Calculated properties

The (100) face of In2Rh2Zn [#127] (6.5 Å film) was studied in r²SCAN+SOC, where its mean density of states in a window of roughly ±0.2 eV centred on EF equals 0.762 states/eV per atom.

A neutral Sb-on-As antisite (Sb_As) (site 3 of 4) in As4In7P2Sb [#160] (42-atom cell) was studied in DFT (r2SCAN), where its average outward displacement of the defect's nearest neighbors equals 0.132 Å and its maximum host-atom displacement equals 0.143 Å.

The (001) face of BRh2 [#58] (7.9 Å film) was studied in rev-vdW-DF2 (remark: doubtful: it includes the strain energy of another functional's geometry), where its γ_surf equals 2.84 J m-2.

Hg replacing Au (Hg_Au) in AuMg5Zn2 [#140] (12.5% Hg) was studied in DFT-PBEsol, where its mean density of states in a window of roughly ±0.4 eV centred on EF equals 0.324 states/eV per atom.

Sb substituting for Ti in Ti2C [I41/amd] (1 in 16) was studied in hybrid DFT (HSE06), where its mean density of states in a window of roughly ±0.4 eV centred on EF equals 0.360 states/eV per atom.

A two-dimensional (2D) nanosheet of Al2Se5 [#12] (1 layer) was studied in DFT (r2SCAN), where its electron affinity equals 3.82 eV.

Na3Sr3As2Sb [P-62m] was studied in DFT (r2SCAN), where its ΔHf equals -1.05 eV per atom.

Within hybrid DFT (HSE06), PdRh2Zn3 [#123] is found to have a computed energy gap of 0.00 eV.

Within SOGGA, Cu2PdSi [#69] is found to have a mean density of states in a window of roughly ±0.4 eV centred on EF of 0.315 states/eV per atom.

Ru replacing Hf (Ru_Hf) in HfSiO4 (hafnium orthosilicate) [#141] (1 in 8) was studied in SOGGA, where its substitution energy equals 11.28 eV.

The (11-20) face of ordered Cd0.4Hg0.2Zn0.4Se [#160] (8.3 Å film) was studied in r²SCAN+D4, where its electron affinity equals 4.25 eV.

Within OFR2, K2NaGa3Te6 [C2/m] (remark: doubtful: it includes the strain energy of another functional's geometry) is found to have a mixing enthalpy with respect to R-3m NaGaTe2 and R-3m KGaTe2 of 5.072 meV atom⁻¹.

Neutral N in an interstitial position (N_i) in Au15Pt [#187] (32-atom cell) was studied in DFT-PBEsol, where its mean density of states in a window of roughly ±0.4 eV centred on EF equals 0.359 states/eV per atom.

The (100) face of NiPt2Zn [#139] (7.8 Å film) was studied in DFT (r2SCAN), where its γ_surf equals 2.00 J m-2.

Within DFT (r2SCAN), Na replacing Li (Na_Li) in GeLiLuNi [#216] (1 in 8) is found to have an a-axis lattice constant of 6.196 Å, a mean dopant-site bond length (CN = 8) of 2.737 Å and a relative change in mean atomic volume of 1.458 %.

A two-dimensional (2D) nanosheet of F8MgSb2 was studied in r²SCAN+D3(BJ)-ATM, where its valence band maximum below the vacuum level equals 7.16 eV.

The (010) face of Mg2O3Sr [#71] (8.3 Å film) was studied in hybrid DFT (HSE06), where its valence band maximum below the vacuum level equals 5.37 eV.

Co2Sb2Sr [#139] was studied in DFT-PBEsol, where its C13 equals 56.29 GPa, its C33 equals 109.5 GPa, its C44 equals 39.33 GPa, its largest single-site spin moment (m_max) equals 0.776 Bohr magnetons, its Poisson's ratio (Voigt–Reuss–Hill average) equals 0.286 and its longitudinal sound speed in the polycrystalline material equals 4.245 km s⁻¹.

Within MACE-MPA-0+D3(BJ) (machine-learned potential), Ba2ZnSn [Fm-3m] is found to have a ΔHf of -0.46 eV per atom.

Within DFT-PBEsol, a neutral missing Se atom (v_Se) in a sheet of InSbSeTe2 (35-atom cell) (remark: doubtful) is found to have an electron affinity of 4.73 eV.

α-O4Sr2V was studied in hybrid DFT (HSE06), where its computed energy gap equals 0.00 eV. In the lab, O4Sr2V (I4/mmm) shows a band gap of 0.2 eV (film, optical conductivity).

Co2Sc3Zn [#123] was studied in DFT-PBEsol, where its volume per atom equals 15.7 Å^3/atom.

hexagonal germania was studied in HSE12, where its computed widest DOS gap near the Fermi level EF equals 6.059 eV and its computed gap between the highest occupied and lowest unoccupied levels equals 6.059 eV. As measured, it has a band gap of 6.6 eV (hexagonal, quartz type).

Within BEEF-vdW, Sb replacing Se (Sb_Se) in CuKNa4O2Se [#123] (1 in 4) is found to have a net spin magnetic moment per cell of 1 Bohr magnetons and a largest single-site spin moment (m_max) of 0.253 Bohr magnetons.

GaInO3 II was studied in hybrid DFT (HSE06), where its computed widest DOS gap near the Fermi level EF equals 3.282 eV and its computed gap between the highest occupied and lowest unoccupied levels equals 3.282 eV. Experimentally, GaInO3 (β-Ga2O3 type, C2/m) has a band gap of 3.3 eV (approximate).

WN2 (tungsten dinitride) [#181] was studied in DFT-PBEsol, where its volume per atom equals 20.8 Å^3/atom. In the lab, WN2 (R-3m) shows a volume of 13.18 Å³/atom (diffraction).

Within DFT (r2SCAN), Cl replacing O (Cl_O) (6-fold site) in Ba3LaO9Ru2 [#194] (1 in 18) is found to have an a-axis lattice constant of 6.036 Å, a c-axis lattice parameter of 14.78 Å, a mean dopant-site bond length (CN = 2) of 2.497 Å and a relative change in mean atomic volume of 2.327 %.

A slab cut parallel to the (10-11) plane of CoPt4 (about 7 Å thick ({733} on the underlying cubic axes)) was studied in vdW-DF-cx, where its mean density of states in a window of roughly ±0.2 eV centred on EF equals 1.533 states/eV per atom, its spin polarization around the Fermi energy equals -16.93 % and its largest single-site spin moment (m_max) equals 1.954 Bohr magnetons.

Within SG4, Pt5Sn2 [#123] is found to have a mean density of states in a window of roughly ±0.4 eV centred on EF of 0.272 states/eV per atom.

Co11Pb3Si2 [#123] was studied in DFT (r2SCAN) (remark: doubtful), where its volume per atom equals 13.1 Å^3/atom.

The (110) face of ordered Ta0.625Nb0.375 [#123] (4.6 Å film) was studied in DFT (r2SCAN) (remark: doubtful), where its mean density of states in a window of roughly ±0.2 eV centred on EF equals 1.171 states/eV per atom.

Within mBEEF, a neutral missing Te atom (v_Te) (site 6 of 8) in ordered Mg0.125Cd0.375Hg0.5Te [#6] (32-atom cell, from the pure elements) (remark: doubtful: it includes the strain energy of another functional's geometry) is found to have a formation enthalpy of 2.14 eV.